Simulation summary

Crystal; Space group; System; Method; Mean atomic volume [A^3/atom]; observed
NaCd2GaSe2S2; Fmm2; -; DFT (r2SCAN); 25.9; -
HfZr2SiO8; P-42m; -; MACE-MPA-0 (machine-learned potential); 10.9; -
Pt2CuAl; Pmmm; -; PET-OMAD-S (machine-learned potential); 13.6; -
Sr2Cu; I4/mcm; -; PET-MAD-S 1.6 (machine-learned potential); 35.9; -
Mg3ZnSe4; Amm2; -1% isotropic strain within the (010) plane; optPBE-vdW; 27.1; -
PtZn3; P6_3/mmc; -; DFT (PBEsol); 13.8; -
Na2MgC2O6; R-3; -; DFT (r2SCAN); 10.3; volume 10.52 Å³/atom (diffraction)
Cs2AuCuSe2; C2/m; -; SevenNet-0 (machine-learned potential); 38.5; -
Ca2Pt5AuAl4; Cmmm; [001] axis strained uniaxially by +0.75%; HSE12; 17.9; -
TaWMoSi6; Fmm2; -; hybrid DFT (HSE06); 13.7; -
Zr6NiGa2; P-62m; under an applied pressure of 6 GPa; optB88-vdW; 18.9; -
Sc4Se3O4; Amm2; -; OFR2; 15.1; -
Hf3Pb; Cmcm; -; DFT (r2SCAN); 22.1; -
SrAg2PbCl6; R-3; -; DFT (PBEsol); 28.2; -
Sn2Ge9Si; P3m1; -; HISS; 24.1; -
Cd2SeTe; P-4m2; -; Stillinger-Weber (force field); 30.7; -
MgCd4Te5; I-4m2; -1% biaxial strain in the (001) plane; hybrid DFT (HSE06); 34.8; -
BN; P-6m2; under an applied pressure of 1.5 GPa; rev-vdW-DF2; 8.6; BN (F-43m) at ambient pressure: volume 5.91 Å³/atom (diffraction)
NaCdAs; P-6m2; -; DFT (PBEsol); 26.0; NaCdAs (Pnma): volume 22.71 Å³/atom (diffraction)
NaLuS2; R-3m; +3% isotropic strain within the (0001) plane; OFR2; 21.8; unstrained NaLuS2 (R-3m): volume 21.69 Å³/atom (300 K, diffraction)
Hf2MoFe; Fm-3m; -; DFT (r2SCAN); 16.7; -
AcScF6; R-3m; under an applied pressure of 8 GPa; CHGNet 0.3.0 (machine-learned potential); 12.9; -
Cs2SrCdBi2; P-4m2; -; HSE12; 43.9; -
Ag2ZnHfTe4; I-42m; -; DFT (r2SCAN); 32.1; -
MgTe; Pmmn; -; DFT (PBEsol); 35.8; MgTe (P63mc): volume 33.00 Å³/atom (diffraction)
Ir4P4Te3S; R3; -; r2SCAN0; 17.4; -
PbSi3Ge4; R3m; -; PET-MAD-S 1.6 (machine-learned potential); 23.8; -
SrCa3Mg6Ga2; R3m; -; DFT (PBEsol); 25.8; -
SrCuNiZn2; Cmcm; -; r2SCAN+rVV10; 17.7; -
TiZrPbSe6; R3; -; vdW-DF3-opt2; 24.9; -
MgLu2Ag; Fm-3m; -; PBEsol+SOC; 22.9; -
Cs2TaOI4Br; I4mm; -; SevenNet-l3i5 (machine-learned potential); 44.0; -